Simulation summary

* CSi3O8 in P3m1, trigonal: DFT (PBEsol) ρ_calc 2.047 g/cm^3, mean nearest-neighbour distance 1.500 angstrom, lattice parameter a 5.040 angstrom, cell parameter along the c axis 8.267 angstrom, average nearest-neighbor distance at the 4-coordinate C site 1.390 angstrom
* W3Ni in Pm-3m: MACE-MPA-0 (machine-learned potential) bulk modulus 286 GPa
* Sb2Se2Te, sheet, +0.75% uniaxial strain in its plane, at right angles to a shortest lattice vector: r2SCAN+D4 conduction band minimum below the vacuum level 4.70 eV
* TiPdGe in P-62m, hexagonal, -2% [11-20] uniaxial strain: DFT (PBEsol) atomic volume 15.2 Å3/atom; vs measured: unstrained TiPdGe (P-62m): volume 15.52 Å³/atom (293 K, diffraction)
* Mn6Cu2CO in P4/mmm: MACE-MPA-0 (machine-learned potential) (remark: without LO-TO splitting) highest-frequency Γ mode without LO–TO splitting 582 cm-1
* HfZr2TaO8 in C222, orthorhombic: DFT (PBE) (remark: doubtful) electronic density of states near the Fermi level (within about 0.4 eV) 0.295 states/eV per atom
* spinel Sn3N4 in Fd-3m: DFT (PBEsol) lowest optical phonon frequency at Γ (imaginary shown as negative) 99.93 cm-1
* CsRbSn2Cl6 in P4/mmm: PET-OMat-S (machine-learned potential) (remark: without LO-TO splitting) highest-frequency Γ mode without LO–TO splitting 224 cm-1
* cubic Rb2SnI6: SevenNet-0 (machine-learned potential) formation energy per atom -1.04 eV atom⁻¹
* InGa2AlO6 in R3, rhombohedral, -1% [11-20] uniaxial strain: DFT (PBEsol) calculated lowest direct bandgap 2.707 eV
* SnI2, 2D form, lattice parameters set to GeI2 values: WC m_e* 0.25 m₀
* ordered RuP0.5As0.5 in Pmc21, orthorhombic, [010]–[001] shear strain: +2.25%: DFT (PBE) mean nearest-neighbour distance 2.327 angstrom, minimum first-shell coordination distance d_min of Ru 2.252 angstrom, largest Ru–ligand distance in the first coordination shell 2.613 angstrom